cubic perovskite SrRuO3, at 7.5 GPa
functional: LAK
remark: doubtful
net magnetic moment: 0.41 μB per atom
experimental value: SrRuO3 (orthorhombic distorted perovskite (GdFeO3 type), Pnma) at ambient pressure: saturation moment per atom = 0.28 μB (high-field magnetization)

Fe5Ni in C2/m, -1.2% axial strain in the [010] direction
functional: DFT-PBEsol
volume: 11.1 Å³ per atom

MgLa2O4 in I4/mmm, +1.5% shear deformation between [110] and [001]
functional: DFT-PBEsol
calculated smallest direct gap: 2.511 eV

HfZrSi2O8 in I-4m2
functional: DFT (LDA)
remark: without LO-TO splitting
highest zone-center phonon frequency: 1026 cm⁻¹
experimental value: HfZrSi2O8 (alloy, I41/amd): highest zone-centre phonon = 1014 cm⁻¹ (Raman spectroscopy)

GaAlBN3 in P3m1, at 4.5 GPa
functional: PW91
calculated band gap: 3.41 eV

MnFe2Ni3 in Pmmm, +1.5% biaxial strain in (100), no Poisson relaxation
functional: DFT-PBEsol
calculated band gap: 0.00 eV

Na3Bi2 in C2/c
functional: vdW-DF-cx
remark: doubtful
density of states within about 0.2 eV of the Fermi level: 0.299 states/eV per atom

HgZnSTe in P3m1
functional: DFT-PBEsol
formation energy: -0.26 eV per atom

MoP in P-6m2, +2.25% shear strain between [1-100] and [11-20]
functional: DFT-PBE
density of states within about 0.2 eV of the Fermi level: 0.414 states/eV per atom
mean Fermi velocity: 5.919 10⁵ m/s
energy relative to the unstrained cell: 2.493 meV/atom
shear stress: 2.423 GPa

SnHf3O8 in P3m1, biaxial ε∥ = +1.6%, (0001) plane
functional: SevenNet-0 (machine-learned potential)
energy relative to the unstrained cell: 3.791 meV/atom
mean in-plane stress, positive in tension: 1.259 GPa

LaYTi2O6 in P4/mmm
functional: DFT-PBEsol
formation energy: -3.22 eV per atom

t-ZrO2, biaxial ε∥ = -1%, (110) plane
functional: DFT-PBEsol
lattice constant a: 3.576 Å
lattice constant c: 5.124 Å
density: 6.244 g/cm³
mean distance to the nearest neighbour: 2.078 Å
shortest distance from Zr to its first shell of neighbours: 2.078 Å
longest distance from Zr to its first shell of neighbours: 2.078 Å
experimental value: unstrained ZrO2 (tetragonal, P42/nmc): a = 5.11 Å (face-centred fluorite-type cell), density = 6.1 g/cm³

Cs2Nb2I3Br3 in Amm2, biaxial ε∥ = -0.5%, (001) plane
functional: DFT (LDA)
volume: 32.2 Å³ per atom

ZrTi2SiO8 in P-1
functional: DFT-PBE
formation energy: -2.95 eV per atom

Ge2S2TeSe, sheet, -0.8% biaxial strain in its plane
functional: DFT-r2SCAN
density of states within about 0.2 eV of the Fermi level: 0.283 states/eV per atom

CaCu5-type GdCo5
functional: WC
remark: not the ground state
density of states within about 0.2 eV of the Fermi level: 1.623 states/eV per atom
spin polarisation near the Fermi level: -73.45 %